r2SCAN predicts that ZnSnO2 (space group C2/m) has a volume of 15.3 Å³/atom. Experiment gives IrO2 (P42/mnm) a volume of 10.68 Å³/atom (diffraction). r2SCAN gives rutile iridium oxide a volume of 10.6 Å³/atom. r2SCANh predicts that Zn2SiS4 (space group I-42m) has a volume of 20.7 Å³/atom. r2SCAN+U predicts that LiNiTiO4 (space group Imma) has a volume of 10.1 Å³/atom. r2SCAN predicts that Nb2Pd5Pt5 (space group C2/m) has a volume of 15.4 Å³/atom. r2SCAN predicts that yttrium platinum borocarbide (space group I4/mmm) has a volume of 12.8 Å³/atom. r2SCAN predicts that NaTbO2 (space group I41/amd) has a volume of 13.8 Å³/atom. r2SCAN predicts that Li2IrIn8 (space group P4/mmm) has a volume of 22.5 Å³/atom.